{"compound": "C6H5ClN2", "space_group": "P-1, #2", "method": "HSE06+D3(BJ)", "remark": "doubtful: the cell isn't fully relaxed", "calculated Eg^dir [eV]": 3.561, "hole conductivity effective mass (directional harmonic mean) [m₀]": 4.293}
{"compound": "KAlSe2", "space_group": "I4/mcm, #140", "system": "ε_biax = +2.4% in the (001) plane, all other strains zero", "method": "PBEsol", "calculated Eg^dir [eV]": 2.824}
{"compound": "ordered Zr0.5Ti0.5O2", "space_group": "I-4m2, #119", "method": "PBEsol", "calculated Eg^dir [eV]": 2.544, "measured": "Zr0.5Ti0.5O2 (alloy, Pbcn): band gap = 3.65 eV (diffuse reflectance at room temperature)"}
{"compound": "anosovite-type tantalum(V) nitride", "system": "under uniaxial strain of +3% in the [100] direction, other dimensions fixed", "method": "LDA", "calculated Eg^dir [eV]": 1.285}